First-principles data

formula & space group & case & method & remark & result & observed \\
\hline
tetragonal GaPt$_6$Ni & #123 & - & GGA-PBE & - & magnetization M 0.00 μ_B/atom & - \\
orthorhombic MoWC$_2$ & #25 & - & GGA-PBE & - & calculated bandgap energy 0.00 eV & MoWC2 (hexagonal, P-6m2): band gap = 0 eV (a metal, no gap) \\
trigonal GaInAsSb & #156 & biaxially strained by -2.4% in the (0001) plane & GGA-PBE & - & lattice parameter a 4.266 Å; cell parameter along the c axis 7.350 Å; theoretical density 5.465 g/cc; mean distance to the closest neighbouring atom 2.628 Å; distance from arsenic to the closest atom in its first coordination shell 2.573 Å; maximum first-shell As–neighbour separation r$_{max}$ 2.671 Å & - \\
ZrNbN2 & P4/mmm & -3% uniaxial strain along [110] & PET-OMat-S (machine-learned potential) & - & lowest zone-center optical phonon frequency (negative if imaginary) -88.66 cm-1 & - \\
hexagonal In$_4$Se$_3$S & #187 & - & PBE+D3(BJ) & - & mean atomic volume 28.2 Å³ per atom & - \\
hexagonal Co$_3$Nb$_3$Ge$_2$Si & #189 & biaxially strained by -1% in the (10-10) plane & GGA-PBEsol & - & density of states within about 0.2 eV of the Fermi energy 0.788 states/eV per atom; near-E$_F$ spin polarization -4.73 %; maximum site-projected spin moment 0.396 μ_B; elastic strain energy 3.461 meV/atom; average in-plane normal stress (+ tensile, − compressive) -3.692 GPa & - \\
tetragonal HfCuLi$_2$NaSe$_4$ & #111 & - & rVV10 & - & electron effective mass 0.52 mₑ & - \\
orthorhombic TaTi & #65 & - & GGA-PBEsol & - & Fermi-level density of states 1.771 states/eV per atom; mean magnitude of the group velocity on the Fermi surface 3.571 10⁵ m/s & - \\
trigonal NbSiC$_2$ & #156 & - & GGA-PBEsol & - & mean atomic volume 12.2 Å³ per atom & - \\
trigonal Sn$_2$HgCdS$_4$ & #156 & - & PET-OMat-S (machine-learned potential) & doubtful: it relaxed to a cell whose proportions differ from the given one's by over 8% & mean atomic volume 28.5 Å³ per atom & - \\
hexagonal-diamond Ge & P63/mmc & +4.5% shear strain between [1-100] and [0001] & Tersoff (force field) & - & lowest zone-center optical phonon frequency (negative if imaginary) 107.5 cm-1 & - \\
rhombohedral Zr$_2$Hf$_2$CN$_2$ & #160 & biaxially strained by -0.75% in the (0001) plane & GGA-PBE & - & mean atomic volume 13.7 Å³ per atom & - \\
cubic Ge$_3$N$_4$ (germanium nitride) & #220 & biaxially strained by +1.5% in the (111) plane & GGA-PBE & - & electron effective mass 0.20 mₑ & - \\
Bh PtCo & #187 & pressure: 8 GPa & GGA-PBEsol & - & mean atomic volume 12.7 Å³ per atom & PtCo (P4/mmm) at ambient pressure: volume = 13.34 Å³/atom (diffraction) \\
rhombohedral aluminum fluoride & - & fixed GaF$_3$ cell & GGA-PBEsol & - & electron effective mass 0.53 mₑ & - \\
trigonal Mo$_4$SSe$_7$ & #156 & biaxially strained by +2% in the (0001) plane & rev-vdW-DF2 & - & hole effective mass m$_h$* harmonically averaged over directions 0.986 mₑ; elastic strain energy 10.25 meV/atom; average in-plane normal stress (+ tensile, − compressive) 4.091 GPa & - \\
CdHgZnS3 & P3m1 & - & GGA-PBE & - & theoretical density 5.398 g/cc; mean distance to the closest neighbouring atom 2.468 Å; lattice parameter a 4.084 Å; cell parameter along the c axis 10.11 Å; ⟨d$_{NN}$⟩ (S site, 4-fold coordination) 2.513 Å & - \\
ScSb3SeTe5 & Cm & - & PBE+D3(BJ) & - & mean atomic volume 29.3 Å³ per atom & - \\
rhombohedral NbTaLi$_2$S$_6$ & #146 & - & GGA-PBE & - & hole effective mass m$_h$* harmonically averaged over directions 0.704 mₑ & - \\
monoclinic zirconia & - & biaxially strained by +1.6% in the (100) plane & rigid-ion Morse (force field) & - & mean atomic volume 12.1 Å³ per atom & unstrained ZrO2 (P21/c): volume = 11.73 Å³/atom (298 K, diffraction) \\
orthorhombic CoRhRuTa & #47 & - & GGA-PBEsol & - & mean atomic volume 13.4 Å³ per atom & - \\
ZnHgSeTe & R3m & - & MACE-MPA-0 (machine-learned potential) & - & B$_0$ 41 GPa & - \\
monoclinic ZrGeSi$_2$O$_8$ & #10 & - & GGA-PBE & - & theoretical density 4.976 g/cc; mean distance to the closest neighbouring atom 1.847 Å; lattice parameter a 4.464 Å; lattice constant b 2.891 Å; cell parameter along the c axis 8.999 Å; cell angle beta (conventional cell) 90.87 ° & - \\
tetragonal YSc$_4$N$_5$ & #139 & - & GGA-PBEsol & - & lattice parameter a 3.232 Å; cell parameter along the c axis 22.74 Å; theoretical density 4.737 g/cc; mean distance to the closest neighbouring atom 2.213 Å & - \\